Na$_4$O$_5$Te in P$\bar{1}$, no. 2 was studied in GW (G0W0 from r2SCAN), where its computed energy gap equals 5.3 eV.

Within r2SCAN+rVV10, SSe$_2$Sn$_6$Te$_3$ in C2/m, no. 12 is found to have a computed energy gap of 0.0 eV.

C$_{18}$H$_{16}$N$_6$ in P2$_1$/c, no. 14 was studied in HSE, where its computed energy gap equals 4.0 eV.

Within HSE, Rb3La(PO4)2 in P-3m1 is found to have a computed energy gap of 6.3 eV.

Within HSE, Na2Sc2HfSe6 in C2/m is found to have a computed energy gap of 1.9 eV.

Within HSE, Te$_4$VZr$_2$ in C2/m, no. 12 is found to have a computed energy gap of 0.0 eV.

AcCaPTe in R3m, no. 160 was studied in HSE, where its computed energy gap equals 1.6 eV.

Within GW (G0W0 from HSE06), 4H-Ge in P63/mmc is found to have a computed energy gap of 0.7 eV.

Within HSE, Gd$_2$MnN$_3$ in Immm, no. 71 is found to have a computed energy gap of 1.1 eV.

Within HSE, K$_2$Np$_2$O$_7$Sr in I4/mmm, no. 139 is found to have a computed energy gap of 2.4 eV.

C$_{20}$H$_{19}$ClN$_2$O in P1, no. 1 was studied in HSE, where its computed energy gap equals 4.1 eV.

C$_{22}$H$_{28}$N$_2$NiO$_{10}$ in P$\bar{1}$, no. 2 was studied in r2SCAN+rVV10, where its computed energy gap equals 2.1 eV.

Within r²SCAN, PbS$_5$U$_2$ in P2$_1$/c, no. 14 is found to have a computed energy gap of 0.3 eV.

Within HSE, Sr3AlAs3 in Cmce is found to have a computed energy gap of 1.6 eV.

SScSeY in R3m, no. 160 was studied in HSE, where its computed energy gap equals 0.0 eV.

Within HSE, C$_2$H$_5$N$_4$O$_3$PZn in P2$_1$/c, no. 14 is found to have a computed energy gap of 6.1 eV.

Within r²SCAN, CuSrZn$_{11}$ in C2/m, no. 12 is found to have a computed energy gap of 0.0 eV.

Within r²SCAN, hexagonal close-packed Tc is found to have a computed energy gap of 0.0 eV. Experiment gives it a band gap of 0 eV (a metal, no gap).

Within HSE, CaCoFeLaO$_6$ in Pc, no. 7 is found to have a computed energy gap of 1.2 eV.

AgAu$_2$Zn$_5$ in I4/mmm, no. 139 was studied in r²SCAN, where its computed energy gap equals 0.0 eV.

Within HSE, Bi$_2$CoO$_6$Ti in Pm, no. 6 is found to have a computed energy gap of 2.3 eV.

BiIrMnO$_6$ in P4$_2$nm, no. 102 was studied in HSE, where its computed energy gap equals 0.0 eV.

Within r2SCAN+rVV10, GaPSSi in P3m1, no. 156 is found to have a computed energy gap of 1.2 eV.

AsCsF$_6$Fe in C2, no. 5 was studied in HSE, where its computed energy gap equals 4.1 eV.